Computed values

Task: estimate the GFN1-xTB (tight binding) result for SiGe9 [I-4m2] (uniaxially strained by -0.8% along [110]) (remark: without LO-TO splitting).
Answer: highest zone-center phonon frequency 313 cm-1

Task: estimate the HSE06 hybrid DFT result for TaVTi4Ga2 [I4/mmm] (remark: doubtful; without LO-TO splitting).
Answer: highest zone-center phonon frequency 283 cm-1

Q: What does r2SCAN meta-GGA give for ReVB2 [Amm2] (remark: without LO-TO splitting)?
A: The highest zone-center phonon frequency is 745 cm-1.

Q: What does PET-OMat-S (machine-learned potential) give for MgTiZnGa [Pmmm] (remark: without LO-TO splitting)?
A: The highest zone-center phonon frequency is 307 cm-1.

Q: What does PET-OMAD-S (machine-learned potential) give for IST (In3SbTe2) [Immm] (remark: without LO-TO splitting)?
A: The highest zone-center phonon frequency is 124 cm-1.

Q: What does PET-OMat-S (machine-learned potential) give for LiNbPtHg [F-43m] (remark: without LO-TO splitting)?
A: The highest zone-center phonon frequency is 363 cm-1.

Task: estimate the PET-MAD-S 1.6+D3(BJ) (machine-learned potential) result for AgGa3As2Se2 [P-4m2] (biaxially strained by +2.4% in the (110) plane, cell otherwise fixed) (remark: without LO-TO splitting).
Answer: highest zone-center phonon frequency 263 cm-1

Task: estimate the DFT (PBEsol) result for Hf2N2Se [P-3m1] (remark: without LO-TO splitting).
Answer: highest zone-center phonon frequency 600 cm-1

Task: estimate the DFT (PBEsol) result for MgS2 [Pa-3] ((001) in-plane biaxial strain of +1%) (remark: without LO-TO splitting).
Answer: highest zone-center phonon frequency 486 cm-1

Q: What does r2SCAN meta-GGA give for AgCuGa2S2Te2 [C2] (remark: without LO-TO splitting)?
A: The highest zone-center phonon frequency is 315 cm-1.

Task: estimate the r2SCAN meta-GGA result for BeGePAs [I212121] (remark: without LO-TO splitting).
Answer: highest zone-center phonon frequency 568 cm-1

Task: estimate the HSE06 hybrid DFT result for AgCuSb [F-43m] ((001) in-plane biaxial strain of -3%) (remark: without LO-TO splitting).
Answer: highest zone-center phonon frequency 184 cm-1

Task: estimate the SevenNet-0 (machine-learned potential) result for TlGaF6 [R-3] (remark: without LO-TO splitting).
Answer: highest zone-center phonon frequency 555 cm-1

Task: estimate the CAM-B3LYP result for 3C-SiC [F-43m] (remark: without LO-TO splitting).
Answer: highest zone-center phonon frequency 819 cm-1
In the lab, it shows a highest zone-centre phonon of 797.5 cm⁻¹ (3C (zinc blende), 292 K, FTIR reflectance).

Q: What does PET-OMAD-S (machine-learned potential) give for Rb2Cd2SSe2 [C2/m] (remark: without LO-TO splitting)?
A: The highest zone-center phonon frequency is 336 cm-1.

Task: estimate the DFT (PBEsol) result for Cu4TiTe4 [I-42m] (uniaxially strained by +1.5% along [110]) (remark: without LO-TO splitting).
Answer: highest zone-center phonon frequency 282 cm-1